Calculated properties

crystal & symmetry & case & theory & remark & result & experiment \\
\hline
Mg$_{4}$CdO$_{5}$ & No. 139 & - & SevenNet-l3i5 (machine-learned potential) & - & mean atomic volume 10.7 Å3/atom & - \\
MgBe$_{2}$N$_{2}$ & No. 164 & - & DFT-PBEsol & without LO-TO splitting & highest Γ-point phonon frequency 795 1/cm & - \\
MoV$_{2}$TaCN$_{3}$ & #156 & - & DFT-r2SCAN & - & DOS(E$_{F}$) 0.258 states/eV per atom & - \\
Na2InScO4 & P-3m1 & - & DFT-PBE & - & electron effective mass 0.32 m0 & - \\
CoPtNi$_{2}$Si$_{4}$ & No. 6 & +1% biaxial strain in the (001) plane & GFN1-xTB (tight binding) & doubtful: it relaxed to a cell whose proportions differ from the given one's by over 8% & mean atomic volume 14.1 Å3/atom & - \\
YInSc$_{4}$Al$_{2}$N$_{8}$ & No. 8 & - & DFT-PBE & - & electron effective mass 0.36 m0 & - \\
AgAl$_{3}$ & No. 123 & - & DFT-PBEsol & - & density ρ 4.811 g cm⁻³; ⟨d$_{NN}$⟩ 2.822 Å; cell parameter a 2.855 Å; cell length c 7.998 Å; average nearest-neighbor distance at the 12-coordinate Ag site 2.825 Å & - \\
trigonal Se & P3221 & - & HSE06@PBE & - & theoretical lowest direct bandgap 1.090 eV & smallest direct gap 1.95 eV (at an unstated temperature) \\
Li$_{2}$WO$_{3}$ & No. 15 & - & DFT-PBE & - & mean atomic volume 8.8 Å3/atom & - \\
KNaAl$_{2}$Te$_{4}$ & No. 97 & +3% uniaxial strain along [001] & vdW-DF-cx & - & mean atomic volume 30.9 Å3/atom & - \\
YNiBi & No. 216 & on the lattice of YPtBi & DFT-PBEsol & doubtful: the smearing may have much effect on the result; without LO-TO splitting & highest Γ-point phonon frequency 145 1/cm & - \\
ε-gallium selenide & - & - & PBE+D3(BJ) & - & electron effective mass 0.11 m0 & GaSe (phase not stated): electron mass 1.6 m_e (along c) \\
ZrTi$_{3}$O$_{8}$ & No. 12 & -2% biaxial strain in the (001) plane & DFT (LDA) & - & total energy per atom referenced to zero strain 8.382 meV/atom; mean in-plane normal stress in the tension-positive convention -6.204 GPa & - \\
B20 manganese monosilicide & - & -1.5% biaxial strain in the (001) plane & vdW-DF-cx & - & net magnetization 0.46 Bohr magnetons per atom & unstrained MnSi (P213): saturation moment per atom 0.2 μB (magnetization measurement) \\
SiGe & No. 186 & -3% biaxial strain in the (11-20) plane & DFT-PBEsol & - & lowest zone-centre optic mode frequency (negative when imaginary) 45.97 1/cm & - \\
CdZnSSe & P3m1 & - & Stillinger-Weber (force field) & - & mean atomic volume 23.6 Å3/atom & - \\